r²SCAN run on orthorhombic Na2TmHg2Tl3 in Cmcm, #63 finished: E_form = -0.24 eV per atom
r2SCAN+rVV10 run on orthorhombic GaAl4Sb5 in Imm2, #44 finished: E_form = -0.23 eV per atom
r²SCAN run on cubic RhCd in Pm-3m, #221 finished: E_form = -0.11 eV per atom
r2SCAN+rVV10 run on TlAuTe2 in C2/m finished: E_form = -0.13 eV per atom
GGA-PBEsol run on monoclinic Ca2ThN4 in C2/m, #12 finished: E_form = -1.14 eV per atom
r²SCAN run on tetragonal LiCuSe in P4/nmm, #129 finished: E_form = -0.71 eV per atom
HSE run on monoclinic BaN in C2/m, #12 finished: E_form = -0.42 eV per atom
r2SCAN+rVV10 run on orthorhombic MgCl2 in Pnnm, #58 finished: E_form = -2.21 eV per atom [experiment: MgCl2 (R-3m): formation enthalpy -640 kJ/mol (298 K, thermochemical tables)]